First-principles data

SrCa2F6 (space group I4/mmm) (+3% uniaxial strain along [100]) was studied in DFT-PBE, where its computed band gap equals 7.10 eV.

HfSi2O6 (space group C222) (on the lattice of GeSi2O6) was studied in DFT-PBE, where its computed band gap equals 4.64 eV.

Zr$_2$PbCaO$_6$ (space group Pmm2) (P = 2.5 GPa) was studied in HSE06@PBE, where its computed band gap equals 4.66 eV.

Within HSE06@PBE, In$_3$Ru (space group P4$_2$/mnm) (+1.5% uniaxial strain parallel to [110]) (remark: doubtful: the step to a band edge, which was taken from another method's bands, may not hold here) is found to have a computed band gap of 0.49 eV.

Within r2SCAN+rVV10, a free-standing 2D crystal of Pb$_3$Ge$_5$S$_3$Se$_5$ (in the unit cell of Sn$_3$Ge$_5$S$_3$Se$_5$) is found to have a computed band gap of 0.86 eV.

Within RPBE, AuPt (space group Fd$\bar{3}$m) is found to have a computed band gap of 0.00 eV. As measured, Au0.5Pt0.5 (alloy) has a band gap of 0 eV (metallic, no gap).

Within AM05, Pb2ZrTiO6 (space group P4mm) (+1.6% biaxial strain in the (001) plane, other dimensions held) is found to have a computed band gap of 1.68 eV.

GaNb2AsS4 (space group P-3m1, trigonal) was studied in LAK, where its computed band gap equals 0.00 eV.

Within hybrid DFT (HSE06), CdSn$_3$O$_4$ (space group P4mm) is found to have a computed band gap of 1.14 eV.

SbS2 (space group C2/c) was studied in HSE06@PBE, where its computed band gap equals 0.93 eV.

AgSbF$_4$ (space group Cmmm) was studied in HSE06@PBE, where its computed band gap equals 2.82 eV.

CdAgSb$_3$ (space group I4mm) was studied in DFT-PBEsol, where its computed band gap equals 0.00 eV.

Within revPBE, epsilon-iron monosilicide (space group P2$_1$3) is found to have a computed band gap of 0.17 eV. In the lab, it shows a band gap of 0.05 eV (B20 (ε)).

Within HSEsol, Pr3InO (space group Pm-3m, cubic) is found to have a computed band gap of 0.00 eV.

Within DFT (LDA), Ru$_2$LaSi$_2$ (space group I4/mmm) is found to have a computed band gap of 0.00 eV. In experiments on it, the band gap is 0 eV (ThCr2Si2 type, a metal, no gap).

Cu2WS4 (space group P-42m) was studied in PBE0, where its computed band gap equals 2.85 eV. As measured, Cu2WS4 (I-42m) has a band gap of 2.1 eV (powder, diffuse reflectance).